DFT results

Formula & Symmetry & System & Functional & Result & lab value \\
\hline
PtAgSb & No. 216 & on the lattice of CuPtSb & r²SCAN & density of states within about 0.2 eV of the Fermi energy 0.393 states/eV per atom; average electron speed at the Fermi level 10.35 10⁵ m/s; Drude ħω_p (rms average over x, y and z) 7.629 eV; bulk resistivity × MFP, directional mean 8.697 10⁻¹⁶ Ω m² & - \\
AlGa$_{2}$ZnCa & No. 119 & +3% biaxial strain in the (001) plane, other dimensions held & r²SCAN+SOC & density of states within about 0.2 eV of the Fermi energy 0.221 states/eV per atom; ΔE vs. the undeformed cell 15.74 meV per atom; avg. in-plane stress (+ = tension) 4.119 GPa & - \\
Al$_{3}$PtNb$_{2}$ & No. 156 & - & r²SCAN & density of states within about 0.2 eV of the Fermi energy 0.683 states/eV per atom & - \\
La2PdCuGe2 & P-6m2 & +1.6% uniaxial strain along [1-100] & HSE & density of states within about 0.2 eV of the Fermi energy 0.367 states/eV per atom; ΔE vs. the undeformed cell 1.830 meV per atom; uniaxial normal stress (compression negative) 1.694 GPa & - \\
SnCuAg & No. 9 & - & SG4 & density of states within about 0.2 eV of the Fermi energy 0.280 states/eV per atom & - \\
PtCo & No. 129 & - & LDA+SOC & density of states within about 0.2 eV of the Fermi energy 1.044 states/eV per atom; max. atomic spin moment m$_{s}$ 1.694 μ_B; maximum absolute m$_{orb}$ over all atomic sites 0.052 μ_B & PtCo (P4/mmm): ordered moment 1.7 μB (powder, for Co, neutron diffraction) \\
PdSn & P63/mmc & - & GGA-PBEsol & density of states within about 0.2 eV of the Fermi energy 0.467 states/eV per atom; average electron speed at the Fermi level 8.101 10⁵ m/s; Drude ħω_p (rms average over x, y and z) 7.318 eV; ω$_{p}$ (basal plane) 7.955 eV; unscreened plasma frequency along c 5.841 eV; bulk resistivity × MFP, directional mean 9.286 10⁻¹⁶ Ω m² & - \\
NiCr$_{2}$ & No. 227 & on the lattice of Cr2Ir & LDA (VWN) & density of states within about 0.2 eV of the Fermi energy 1.064 states/eV per atom; max. atomic spin moment m$_{s}$ 0.000 μ_B & - \\
Ni3CuAl4 & P4/mmm & - & HSE & density of states within about 0.2 eV of the Fermi energy 0.222 states/eV per atom & - \\
ordered Zr$_{0.5}$Ti$_{0.5}$Te$_{2}$ & No. 12 & at 1 GPa & rVV10 & density of states within about 0.2 eV of the Fermi energy 0.410 states/eV per atom & - \\
ZnSnSbBi & R3m & - & MS2 & density of states within about 0.2 eV of the Fermi energy 0.191 states/eV per atom; average electron speed at the Fermi level 5.653 10⁵ m/s & - \\
IrRu$_{7}$ & No. 35 & - & DFT-LDA & density of states within about 0.2 eV of the Fermi energy 0.780 states/eV per atom & - \\
MoNiAl2 & Fm-3m & +1% biaxial strain in the (001) plane & r²SCAN & density of states within about 0.2 eV of the Fermi energy 0.811 states/eV per atom; average electron speed at the Fermi level 4.076 10⁵ m/s; Drude ħω_p (rms average over x, y and z) 5.727 eV; ω$_{p}$ (basal plane) 5.776 eV; unscreened plasma frequency along c 5.627 eV; bulk resistivity × MFP, directional mean 7.111 10⁻¹⁶ Ω m² & - \\
Mo$_{2}$TaTi & No. 216 & - & DFT-LDA & density of states within about 0.2 eV of the Fermi energy 1.013 states/eV per atom; average electron speed at the Fermi level 5.546 10⁵ m/s & - \\
NiIr$_{2}$Ti$_{3}$Si$_{3}$ & No. 189 & - & WC & density of states within about 0.2 eV of the Fermi energy 0.890 states/eV per atom & - \\
Ta$_{3}$NbCN$_{3}$ & No. 156 & - & r²SCAN+D3(BJ)-ATM & density of states within about 0.2 eV of the Fermi energy 0.333 states/eV per atom & - \\
NiIr & No. 221 & - & r²SCAN & density of states within about 0.2 eV of the Fermi energy 1.041 states/eV per atom; average electron speed at the Fermi level 4.405 10⁵ m/s & - \\
B2 RuV & - & -3% biaxial strain in the (111) plane & HSE & density of states within about 0.2 eV of the Fermi energy 1.121 states/eV per atom; average electron speed at the Fermi level 4.232 10⁵ m/s; ΔE vs. the undeformed cell 27.60 meV per atom; avg. in-plane stress (+ = tension) -12.81 GPa & - \\
Hf$_{3}$Si$_{2}$ & No. 127 & -2% biaxial strain in the (110) plane & LAK & density of states within about 0.2 eV of the Fermi energy 0.586 states/eV per atom & - \\
AuNi$_{2}$La$_{3}$ & No. 123 & on the lattice of Y3Ni2Au & GGA-PBEsol & density of states within about 0.2 eV of the Fermi energy 1.002 states/eV per atom & - \\
SnCSi & No. 44 & +1.2% biaxial strain in the (001) plane & r²SCAN+SOC & density of states within about 0.2 eV of the Fermi energy 0.156 states/eV per atom; ΔE vs. the undeformed cell 2.743 meV per atom; avg. in-plane stress (+ = tension) 2.079 GPa & - \\
B2NSb & R3m & - & GGA-PBEsol & density of states within about 0.2 eV of the Fermi energy 0.160 states/eV per atom & - \\
Ag3CuAl4 & P4/mmm & - & r²SCAN & density of states within about 0.2 eV of the Fermi energy 0.333 states/eV per atom & - \\
Rh$_{3}$ScB$_{2}$ & No. 191 & +3% shear strain between [0001] and [1-100] & GGA-PBEsol & density of states within about 0.2 eV of the Fermi energy 0.435 states/eV per atom; ΔE vs. the undeformed cell 4.057 meV per atom; shearing stress 3.495 GPa & - \\
GaNb$_{2}$C & No. 166 & - & GGA-PBEsol & density of states within about 0.2 eV of the Fermi energy 0.438 states/eV per atom; average electron speed at the Fermi level 4.882 10⁵ m/s; Drude ħω_p (rms average over x, y and z) 4.894 eV; ω$_{p}$ (basal plane) 4.920 eV; unscreened plasma frequency along c 4.842 eV; bulk resistivity × MFP, directional mean 11.82 10⁻¹⁶ Ω m² & - \\
GaYH$_{6}$ & No. 166 & -1% biaxial strain in the (0001) plane & r²SCAN & density of states within about 0.2 eV of the Fermi energy 0.070 states/eV per atom; ΔE vs. the undeformed cell 0.948 meV per atom; avg. in-plane stress (+ = tension) -1.801 GPa & - \\
IrAgNiCo & No. 25 & on the lattice of CoNiAgCu & optB88-vdW & density of states within about 0.2 eV of the Fermi energy 1.296 states/eV per atom; average electron speed at the Fermi level 2.457 10⁵ m/s; spin polarization near the Fermi level -42.48 %; max. atomic spin moment m$_{s}$ 1.562 μ_B & - \\
MoFe2AlN & P4/mmm & - & r²SCAN & density of states within about 0.2 eV of the Fermi energy 0.420 states/eV per atom; spin polarization near the Fermi level -83.38 %; max. atomic spin moment m$_{s}$ 2.205 μ_B & - \\
CrB-type YSi & - & - & GGA-PBEsol & density of states within about 0.2 eV of the Fermi energy 0.532 states/eV per atom; average electron speed at the Fermi level 4.328 10⁵ m/s & - \\
PtIr$_{3}$ & No. 166 & - & WC & density of states within about 0.2 eV of the Fermi energy 1.080 states/eV per atom; average electron speed at the Fermi level 5.264 10⁵ m/s & - \\
Al$_{6}$Zn$_{2}$Cu & No. 189 & - & r²SCAN+rVV10 & density of states within about 0.2 eV of the Fermi energy 0.255 states/eV per atom & - \\
CoS & No. 216 & - & GGA-PBEsol & density of states within about 0.2 eV of the Fermi energy 1.040 states/eV per atom; average electron speed at the Fermi level 4.629 10⁵ m/s & - \\